DFT results

Crystal & Symmetry & Case & Method & Result & expt. \\
\hline
AgGaTe2 & I-42d & +1.5% biaxial strain in the (110) plane & r²SCAN & average volume per atom 31 A^3/atom & unstrained AgGaTe2 (I-42d): volume = 29.51 Å³/atom (diffraction) \\
L12-ordered CoPt₃ & - & - & vdW-DF & magnetic moment 0.7 μB per atom & saturation moment per atom = 0.61 μB \\